Computed values

[WC] Ba-Au-Ga compound BaAu2Ga2 in I4/mmm, (100) slab, 4.5 Å thick: work function = 3.32 eV
[r²SCAN+rVV10] CsCl-type VRu, Mn dopant on a vanadium site, site fraction 1/16 (remark: doubtful: the cells may be in different spin or electronic states, so their differences needn't come from the stated change): DOS near E_F (about ±0.4 eV) = 0.952 states/eV per atom, total magnetization of the cell = 14.96 μB
[rev-vdW-DF2] ordered SnS0.5Se1.5 in P2/m: hole eff. mass (directional harmonic avg.) = 0.702 m_0
[TASK] GeSi5 in P2, neutral Si vacancy defect (site 5 of 5), 48-atom supercell: calculated HOMO-LUMO gap = 0.000 eV
[BEEF-vdW] Sn5GeSe6 in C2/m, (010) surface, 6.2 Å film: work function = 4.43 eV
[HSE06] Pd5Ni7, (100) film, about 12 Å thick ({10-12} on the underlying hexagonal axes), with Pt for the outermost Pd: calculated electronic band gap = 0.00 eV
[PBEsol] ZrI2, S substituting for I (site 1 of 2) in a sheet, 1 in 24 (remark: doubtful): ionisation energy = 3.95 eV
[HSE06+D3(BJ)] HfTaS2Se2 in P3m1, Te dopant on a S site (next to 3 Hf), site fraction 1/8: DOS near E_F (about ±0.4 eV) = 0.287 states/eV per atom
[PBEsol+DMFT] Zr-V-Ir-Ga compound ZrV4IrGa2 in I4/mmm: maximum PM-phase persistent d-shell moment = 0.433 μB, largest unscreened (instantaneous) d-shell local moment = 1.960 μB, quasiparticle mass enhancement factor m*/m_b = 1.371
[HSE12] ordered PbSe0.5Te0.5(100) slab in Pmmn, 8.8 Å thick: calculated electronic band gap = 1.45 eV; vs experiment: bulk PbSe0.5Te0.5 (alloy, Fm-3m): band gap 0.3 eV (300 K, optical gap)
[mBEEF] IGZO in R3m, H dopant on a Ga site, site fraction 1/4: total magnetization of the cell = 2 μB, maximum atom-resolved spin moment = 0.201 μB
[HSE06] Ca-Zr-Cu compound CaZrCu2 in P4/mmm, neutral Ca-on-Zr antisite defect, 32-atom supercell: DOS near E_F (about ±0.4 eV) = 0.600 states/eV per atom